| crystal | symmetry | method | density of states within about 0.2 eV of the Fermi energy [states/eV per atom] | average Fermi velocity [10⁵ m/s] | spin polarisation of the electronic states near the Fermi level [%] | largest atomic spin magnetic moment [μ_B] | experimental value |
|---|---|---|---|---|---|---|---|
| tetragonal PtNi | P4/nmm | DFT (PBEsol) | 1.601 | 2.661 | -53.52 | 0.727 | Ni0.5Pt0.5 (alloy, Fm-3m): ordered moment 0.28 μB (for Ni, magnetic diffuse neutron scattering) |